First-principles data

* SiSn (F-43m): DFT (PBEsol) (remark: without LO-TO splitting) top optical phonon 344 cm⁻¹
* ScBN2 (#166): DFT (PBE) (remark: without LO-TO splitting) top optical phonon 723 cm⁻¹
* gamma-Ge3N4: DFT (PBE) (remark: without LO-TO splitting) top optical phonon 795 cm⁻¹ [measured: highest zone-centre phonon = 854 cm⁻¹ (polycrystal, Raman)]
* WC-type WN: PET-OMAD-S (machine-learned potential) (remark: without LO-TO splitting) top optical phonon 471 cm⁻¹
* FeSeS (Pmn21), -2.4% biaxial strain in the (100) plane: DFT (PBEsol) (remark: without LO-TO splitting) top optical phonon 450 cm⁻¹
* Ga2PAs (R3m), on the lattice of In2PAs: GFN1-xTB (tight binding) (remark: without LO-TO splitting) top optical phonon 235 cm⁻¹
* In2SeS (#160): PBEsol+D3(BJ) (remark: without LO-TO splitting) top optical phonon 271 cm⁻¹
* VGeSi (#43): MACE-MPA-0 (machine-learned potential) (remark: without LO-TO splitting) top optical phonon 355 cm⁻¹